With r²SCAN, we obtain for WRu3Al2 [P4/mmm] (ε_biax = +2% in the (100) plane) a N(E) within ~0.2 eV of EF of 0.482 states/eV per atom and an average in-plane stress (σxx + σyy)/2 (tensile > 0) of 7.522 GPa.
Calculations on Li3Nb2BiO9 [P-3m1] with HSE06 yield a cell volume per atom of 12.6 Å3/atom.
With HSE06, we obtain for VGa [Cmcm] a lowest ω_opt(Γ) (< 0 if imaginary) of -95.73 cm^-1.
With MACE-MPA-0 (machine-learned potential), we obtain for Cu2TaNbO6 [C2/m] a cell volume per atom of 14.6 Å3/atom.
With PET-OMat-S+D3(BJ) (machine-learned potential), we obtain for HfZrO4 [Pc] a cell volume per atom of 11.2 Å3/atom.
Calculations on Hg2SiS4 [I-42m] with PBEsol yield a cell volume per atom of 24.0 Å3/atom.
Calculations on Ga2Al2N3P [P3m1] with LDA yield a cell volume per atom of 12.5 Å3/atom.
Calculations on PtAsO2F6 [Cmmm] with r2SCAN+D3(BJ) yield a density ρ of 5.338 g/cm3, a lattice parameter a of 5.855 angstrom, a cell parameter along the b axis of 7.717 angstrom and a unit-cell edge length c of 5.727 angstrom.
Calculations on In4AlP4As [Imm2] (ε_biax = +1.5% in the (010) plane) with HSE06 yield a lowest ω_opt(Γ) (< 0 if imaginary) of 54.16 cm^-1.
With PBEsol, we obtain for Yb6NbO12 [R-3] (remark: doubtful: two programs disagree under PBEsol) a N(E) within ~0.4 eV of EF of 3.267 states/eV per atom.
Calculations on ScIn2Al [P4/mmm] (on the lattice of YIn2Al) with rVV10 yield a N(E) within ~0.2 eV of EF of 0.528 states/eV per atom.
Calculations on 2H-WSe2 (+4.5% (0001) biaxial strain, out-of-plane dimension fixed) with GW (G0W0 from HSE06) yield a computed band gap Eg of 1.02 eV. In the lab, unstrained WSe2 (2H, P63/mmc) shows a band gap of 1.2 eV.
Calculations on CaOsO4 [I41/a] with PBEsol (remark: doubtful: the gap is so narrow that the bands may be crossed or inverted) yield a computed band gap Eg of 0.10 eV.
Calculations on TlGeSbCl6 [P312] with PET-OMat-S (machine-learned potential) yield a lowest ω_opt(Γ) (< 0 if imaginary) of -86.71 cm^-1.
Calculations on LuAgSn [P63mc] with HSE06 yield a N(E) within ~0.2 eV of EF of 0.112 states/eV per atom.
Calculations on CdZrZn2 [P4/mmm] with PBEsol (remark: without LO-TO splitting) yield a top zone-centre optical mode of 194 cm^-1.
Calculations on YFe2Ga2C [P4/mmm] (+3% biaxial strain in the (001) plane, other dimensions held) with HSE06 yield a computed band gap Eg of 0.00 eV.
With LDA, we obtain for Hf2RuN [Immm] a cell volume per atom of 14.8 Å3/atom.
With HSE06, we obtain for Y2Ga2Se [C2/m] a N(E) within ~0.4 eV of EF of 0.198 states/eV per atom.
Calculations on LaWO4 [Cmmm] with r²SCAN yield a N(E) within ~0.2 eV of EF of 0.394 states/eV per atom, a G_VRH of 51.50 GPa, a VRH-averaged elastic modulus E of 140.7 GPa, a polycrystalline Poisson's ratio ν (Hill average) of 0.365, a polycrystalline longitudinal sound velocity of 5.724 km/s and an aggregate shear-wave velocity VS of 2.637 km/s.
With PBEsol, we obtain for stannite Cu2HgSnS4 (+1.5% (001) biaxial strain, out-of-plane dimension fixed) an E(ε) − E(0) of 4.507 meV atom⁻¹ and an average in-plane stress (σxx + σyy)/2 (tensile > 0) of 2.235 GPa.
With PBEsol, we obtain for W2TaMo3 [P2/m] a bulk modulus B of 282 GPa.
With PET-OMat-S (machine-learned potential), we obtain for Sc2AsS [P63/mmc] a G_VRH of 53.95 GPa, a VRH-averaged elastic modulus E of 134.9 GPa, a C11 of 146.5 GPa, a C12 of 52.80 GPa, a C13 of 61.68 GPa and a C33 of 168.8 GPa.
With r²SCAN, we obtain for YAg2In [Fm-3m] a N(E) within ~0.2 eV of EF of 0.326 states/eV per atom, a mean Fermi velocity ⟨vF⟩ of 7.681 10⁵ m/s, a direction-averaged Drude plasma frequency of 4.857 eV and a ρ0λ averaged over transport directions of 16.55 10⁻¹⁶ Ω m².